{"compound": "LiSbSCl2", "space_group": "Cmcm", "method": "HSE", "calculated lowest direct bandgap [eV]": 2.87}
{"compound": "KScO2 (potassium scandium oxide)", "space_group": "P63/mmc", "method": "HSE", "calculated lowest direct bandgap [eV]": 6.03}
{"compound": "Li2B2Se5", "space_group": "Cmcm", "method": "r²SCAN", "calculated lowest direct bandgap [eV]": 2.10}
{"compound": "K2SrZnBi2 intermetallic", "space_group": "I-4m2", "method": "HSE", "calculated lowest direct bandgap [eV]": 0.24, "theoretical density [g/cm^3]": 4.22}
{"compound": "Pt2ZrSe6 (platinum zirconium selenide)", "space_group": "P-3m1", "method": "HSE", "calculated lowest direct bandgap [eV]": 1.43}
{"compound": "ScAlBr6 (scandium aluminum bromide)", "space_group": "P312", "method": "HSE", "calculated lowest direct bandgap [eV]": 4.11}
{"compound": "Cs2CaH4 (cesium calcium hydride)", "space_group": "I4/mmm", "method": "HSE", "calculated lowest direct bandgap [eV]": 4.08}
{"compound": "In4GeSiS4", "space_group": "P21/m", "method": "HSE", "calculated lowest direct bandgap [eV]": 1.57, "theoretical density [g/cm^3]": 4.11}
{"compound": "filled skutterudite CeRu4P12", "method": "r²SCAN", "calculated lowest direct bandgap [eV]": 0.51, "experiment": "band gap 0.09 eV (filled skutterudite, resistivity)"}
{"compound": "CsLiMoO4 (cesium lithium molybdenum oxide)", "space_group": "P3c1", "method": "r2SCAN+U", "calculated lowest direct bandgap [eV]": 4.93, "experiment": "CsLiMoO4 (F-43m): optical gap 4.2 eV (single crystal, optical absorption edge)"}
{"compound": "BaCaGe", "space_group": "P4/nmm", "method": "HSE", "calculated lowest direct bandgap [eV]": 0.42}
{"compound": "RbAuTe (rubidium gold telluride)", "space_group": "Pmma", "method": "HSE", "calculated lowest direct bandgap [eV]": 1.60}
{"compound": "Li3Zn3Sb2As", "space_group": "Imm2", "method": "HSE", "calculated lowest direct bandgap [eV]": 1.20, "theoretical density [g/cm^3]": 4.92, "energy relative to competing phases [meV per atom]": 10}
{"compound": "NbS2Cl2", "space_group": "C2/m", "method": "HSE", "calculated lowest direct bandgap [eV]": 2.41}
{"compound": "PbLaBiO4 (lead lanthanum bismuth oxide)", "space_group": "I4mm", "method": "r²SCAN", "calculated lowest direct bandgap [eV]": 1.73}
{"compound": "Rb2LiTlF6 (rubidium lithium thallium fluoride)", "space_group": "Fm-3m", "method": "HSE", "calculated lowest direct bandgap [eV]": 5.50}